Simulation summary

| formula | space group | method | remark | volume [Å^3/atom] | expt. |
|---|---|---|---|---|---|
| F4Si | I-43m, no. 217 | rVV10 | doubtful: two programs disagree under rVV10 | 15.0 | volume 15.83 Å³/atom (diffraction) |
| Ni2Cd3 | P-3m1 | DFT-LDA | - | 16.1 | - |
| AsIn5P3Sb | Cm, no. 8 | DFT-LDA | - | 27.0 | - |
| SrCuYS3 | Cmcm | DFT (PBEsol) | - | 20.9 | - |
| Br2Sr2Te | P-3m1, no. 164 | PET-OMat-S+D3(BJ) (machine-learned potential) | - | 35.5 | - |
| BiNaSSe | R3m, no. 160 | DFT (PBEsol) | - | 24.9 | - |
| KLi2LaAs2 | C2/m | hybrid DFT (HSE06) | - | 24.7 | - |
| AuPSr2 | R3m, no. 160 | PET-MAD-S 1.6 (machine-learned potential) | - | 31.6 | - |